First-principles data

Measurements on CsCl (Pm-3m) find a formation enthalpy of -442.9 kJ/mol (compiled standard enthalpy). When alpha-caesium chloride (Pm3̄m) is calculated with r2SCAN+D4, the E_form is -2.29 eV atom⁻¹.
As measured, Tm (P63/mmc) has a longitudinal speed of sound of 3.009 km/s (293 K), a transverse speed of sound of 1.77 km/s and a Debye temperature of 200 K (low-temperature limit). When hcp thulium is calculated with RPBE, the longitudinal sound speed c_l is 3.02 km s⁻¹, the shear-wave speed is 1.80 km s⁻¹ and the T_D is 188 K.
Experiment gives CdO (Fm-3m) a zone-centre TO phonon of 270 cm⁻¹ (cubic). We ran vdW-DF-cx on CdO (Fm-3m) and found that its frequency of the q = 0 transverse optical mode is 260 cm-1.
When Nb₂CAs MAX phase is calculated with HSE06, the V/N is 14.1 Å³ per atom.